Within DFT-HSE06, the Ti-Sn compound Ti$_{2}$Sn (P6$_{3}$/mmc) (-1.5% biaxial strain in the (0001) plane) is found to have a cell volume per atom of 17.5 Å^3/atom. Measurements on unstrained Ti2Sn (P63/mmc) find a volume of 17.81 Å³/atom (diffraction).

Within DFT-r2SCAN, the Ba-Sr-Pb compound BaSrPb (F-43m) (remark: without LO-TO splitting) is found to have an ω$_{max}$(Γ) of 93 cm⁻¹.

Within DFT-HSE06, Li$_{4}$IrO$_{4}$ (lithium iridium oxide) (C2/m) (remark: not the ground state) is found to have a computed VBM–CBM gap of 2.24 eV.

Within PET-OMat-S (machine-learned potential), IrPdSi2 (Pmc21) is found to have a lowest zone-centre optic mode frequency (negative when imaginary) of 81.56 cm⁻¹.

Within DFT-r2SCAN, Cu2CdSiSe2Te2 (C2) is found to have a polycrystalline transverse sound velocity of 2.100 km s⁻¹ and a Debye temperature Θ$_{D}$ from the average sound velocity of 239.1 K.

Within PET-MAD-S 1.6 (machine-learned potential), the Ba-Ag-Cu compound Ba$_{2}$AgCu (P4/mmm) is found to have a single-crystal elastic constant C44 of 11.26 GPa, a ν$_{VRH}$ of 0.322, a polycrystalline longitudinal sound velocity of 2.838 km s⁻¹, a polycrystalline transverse sound velocity of 1.456 km s⁻¹ and a Debye temperature Θ$_{D}$ from the average sound velocity of 153.6 K.

Within HSE06+D3, alpha-N (Pa-3) (remark: doubtful: two programs disagree under rVV10) is found to have a cell volume per atom of 21.3 Å^3/atom.

Within DFT-PBEsol, KBiTi$_{2}$O$_{6}$ (potassium bismuth titanium oxide) (P4mm) is found to have an E$_{form}$ of -2.51 eV/atom.

OsBiSb (osmium bismuth antimonide) (Pmn2$_{1}$) was studied in DFT-PBEsol, where its Voigt–Reuss–Hill shear modulus equals 80.07 GPa, its VRH Young's modulus equals 198.7 GPa, its ν$_{VRH}$ equals 0.241, its polycrystalline longitudinal sound velocity equals 4.279 km s⁻¹ and its polycrystalline transverse sound velocity equals 2.500 km s⁻¹.

Within DFT-r2SCAN, Y$_{2}$S$_{2}$Te (Immm) is found to have a cell volume per atom of 30.3 Å^3/atom.

PbLaAuSeTe$_{2}$ (Cmcm) was studied in DSH+SOC, where its computed minimum vertical band gap equals 1.101 eV.

tetragonal VIr was studied in optB88-vdW, where its lowest zone-centre optic mode frequency (negative when imaginary) equals 161.9 cm⁻¹.